Calculated properties

[HSE06 hybrid DFT] ScSi2 (scandium disilicide) [P6/mmm]: V/N = 16.8 Å3/atom [measured: volume 15.02 Å³/atom (diffraction)]
[GGA-PBEsol] BeZnTe2 [I-42d]: V/N = 24.8 Å3/atom
[BLYP] Mo2CrMn3 [R-3m], -0.5% biaxial strain in the (0001) plane: V/N = 12.9 Å3/atom
[PET-MAD-S 1.6 (machine-learned potential)] B4N3P [Cm], (001) biaxial strain, ε = -1.5%: V/N = 7.1 Å3/atom
[vdW-DF-cx] NbNi2Zn [P4/mmm]: V/N = 12.7 Å3/atom
[HSE06 hybrid DFT] NaLa2NbO6 [R3]: V/N = 14.3 Å3/atom
[WC] CdZn7O8 [P3m1]: V/N = 12.3 Å3/atom
[r2SCAN meta-GGA] SnC (tin carbide) [R3m]: V/N = 16.1 Å3/atom
[AM05] InGa2AlAs4 [Amm2]: V/N = 24.2 Å3/atom
[GGA-PBEsol] SnGe3 [R3m], +1% biaxial strain in the (0001) plane: V/N = 26.1 Å3/atom
[HSE06 hybrid DFT] V5Mo [C2/m] (remark: doubtful: it relaxed to a cell whose proportions differ from the given one's by over 8%): V/N = 13.4 Å3/atom
[r2SCAN meta-GGA] Au5Cu [P4/mmm]: V/N = 16.5 Å3/atom
[PET-OMAD-S (machine-learned potential)] In2AlP3 [P3m1]: V/N = 23.7 Å3/atom
[GGA-PBEsol] CdAg2ZrS4 [I-4]: V/N = 23.7 Å3/atom
[SCAN+rVV10] TaRu3 [I4/mmm]: V/N = 14.3 Å3/atom
[r2SCAN meta-GGA] CoSi2 (cobalt disilicide) [I4/mcm], under an applied pressure of 6 GPa: V/N = 11.5 Å3/atom [measured: CoSi2 (Fm-3m) at ambient pressure: volume 12.87 Å³/atom (diffraction)]